{"compound": "rhombohedral calcium titanate", "space_group": "R3c, No. 161", "method": "DFT-HSE06", "calculated energy gap [eV]": 4.38, "experiment": "CaTiO3 (Pnma): band gap 3.6 eV (approximate)"}
{"compound": "cubic Cs3ScI6", "space_group": "Fm-3m, No. 225", "method": "r2SCAN+rVV10", "heat of formation [eV per atom]": -1.59}
{"compound": "monoclinic HgPdS2", "space_group": "P21/c, No. 14", "method": "r2SCAN+rVV10", "net magnetic moment μ [μB/atom]": 0.00}
{"compound": "tetragonal TlIBr", "space_group": "I4/mmm, No. 139", "method": "r2SCAN+rVV10, for the best-conducting or the mean polarisation", "first plasmon energy E_p (best-conducting or mean polarisation) [eV]": 2.52}
{"compound": "tetragonal Li2MgSnTe4", "space_group": "I-4, No. 82", "method": "DFT-r2SCAN", "net magnetic moment μ [μB/atom]": 0.00}
{"compound": "cubic K2LiAlF6", "method": "DFT-r2SCAN", "optical dielectric constant": 2.03, "lowest optical phonon frequency [cm-1]": 125, "highest zone-centre vibrational frequency including the LO shift [cm-1]": 653, "Pekar factor 1/ε_∞ − 1/ε_0": 0.348}
{"compound": "CsPCl6", "space_group": "R-3", "method": "r2SCAN+rVV10", "net magnetic moment μ [μB/atom]": 0.00}
{"compound": "Na2LiICl4", "space_group": "C2/m", "method": "r2SCAN+rVV10", "V/N [Å3/atom]": 23.4}
{"compound": "trigonal calcium indium sulfide", "space_group": "P-3m1, No. 164", "method": "DFT (LDA)", "ρ [g/cm3]": 3.88, "experiment": "CaIn2S4 (spinel, Fd-3m): density 4.1 g/cm³"}
{"compound": "tetragonal AcB2C2", "space_group": "P4/mbm, No. 127", "method": "r2SCAN, fully quasi-harmonic", "direction-averaged CLTE at 300 K (full QHA with r2SCAN) [ppm/°C]": 4.8}
{"compound": "Mg2Pd5CdPb2", "space_group": "R3m", "method": "DFT-r2SCAN", "net magnetic moment μ [μB/atom]": 0.00}
{"compound": "orthorhombic praseodymium scandate", "space_group": "Pnma, No. 62", "method": "DFT (LDA)", "V/N [Å3/atom]": 12.6, "experiment": "volume 13.01 Å³/atom (298 K, diffraction)"}
{"compound": "orthorhombic Rb2TiAs2", "space_group": "Ibam, No. 72", "method": "r2SCAN+rVV10", "net magnetic moment μ [μB/atom]": 0.00}
{"compound": "rhombohedral In2Pb4Sn", "space_group": "R-3m, No. 166", "method": "DFT (LDA)", "net magnetic moment μ [μB/atom]": 0.00}
{"compound": "tetragonal thorium oxysulfide", "space_group": "P4/nmm, No. 129", "method": "DFT-r2SCAN", "V/N [Å3/atom]": 17.9, "experiment": "volume 17.66 Å³/atom (diffraction)"}
{"compound": "tetragonal MgPt2Zn", "space_group": "I4/mmm, No. 139", "method": "DFT-r2SCAN", "heat of formation [eV per atom]": -0.78}